DFT results

In2La2BaO7 (P4_2/mnm, #136); DFT-HSE06; theoretical minimum direct band gap: 4.09 eV; theoretical band-gap energy (incl. SOC): 4.08 eV
ZnCdSb3As (P4_1, #76); DFT-HSE06; theoretical minimum direct band gap: 0.74 eV
Hf2BiPrO7 (Ima2, #46); DFT-HSE06 (remark: 4f levels left out); theoretical minimum direct band gap: 4.73 eV
Sn2GeTe3 (Cmc2_1, #36); DFT-HSE06; theoretical minimum direct band gap: 1.01 eV
SiSF8 (R3, #146); DFT-HSE06; theoretical minimum direct band gap: 7.63 eV
Rb8Ge4Sb4O3S13I4 (P1, #1); DFT-HSE06; theoretical minimum direct band gap: 3.11 eV
Au2BaO2 (I4_1/amd, #141); DFT-r2SCAN; theoretical minimum direct band gap: 2.01 eV
WSeS (tungsten sulfoselenide) (P-6, #174); DFT-HSE06; theoretical minimum direct band gap: 1.25 eV [expt.: WSeS (alloy, P63/mmc): optical gap 1.77 eV (1 layer, micro-photoluminescence peak)]
Pd3ZnSe4 (P-43n, #218); DFT-HSE06; theoretical minimum direct band gap: 0.44 eV; theoretical band-gap energy (incl. SOC): 0.08 eV
IrRhNdLaO6 (R3, #146); DFT-HSE06 (remark: 4f levels left out); theoretical minimum direct band gap: 2.44 eV
Ge3O3N2 (Pbam); DFT-HSE06; theoretical minimum direct band gap: 3.78 eV
SrBi4Ta2O11Te (Pmc21); DFT-r2SCAN; theoretical minimum direct band gap: 1.63 eV
Al2GeS (I-42d, #122); DFT-HSE06; theoretical minimum direct band gap: 2.13 eV; density ρ: 3.00 g/cm³; formation energy with respect to competing phases: 47 meV/atom
Al2MgSiAs4 (I-4, #82); DFT-HSE06; theoretical minimum direct band gap: 1.85 eV; theoretical band-gap energy (incl. SOC): 1.71 eV; density ρ: 3.64 g/cm³; formation energy with respect to competing phases: 35 meV/atom
Ru2SrH6 (Fd-3m, #227); DFT-HSE06; theoretical minimum direct band gap: 2.21 eV; density ρ: 6.14 g/cm³
SnS (tin monosulfide) (P4_12_12, #92); DFT-HSE06; theoretical minimum direct band gap: 1.39 eV [expt.: SnS (alpha-SnS, orthorhombic Pnma): smallest direct gap 1.3 eV (single crystal, 300 K, spectroscopic ellipsometry)]
GaBe3CuO5 (R3m, #160); DFT-HSE06; theoretical minimum direct band gap: 3.90 eV
Ba(IO3)2 (Fdd2); r2SCAN+rVV10; theoretical minimum direct band gap: 4.43 eV
BaMn2As2 (barium manganese arsenide) (I4/mmm, #139); DFT-HSE06; theoretical minimum direct band gap: 1.34 eV
Al13Be5C4N11 (P3m1, #156); r2SCAN+rVV10; theoretical minimum direct band gap: 1.30 eV
As2Se3 (C2/m); DFT-HSE06; theoretical minimum direct band gap: 1.14 eV [expt.: As2Se3 (phase not stated): smallest direct gap 2.0 eV (single crystal, 300 K, optical absorption)]
AgAuAs2Te2 (C2); DFT-HSE06; theoretical minimum direct band gap: 0.93 eV
TlPbF3 (Pm-3m); DFT-HSE06; theoretical minimum direct band gap: 3.47 eV
ScHSe (P-6m2); DFT-HSE06; theoretical minimum direct band gap: 1.48 eV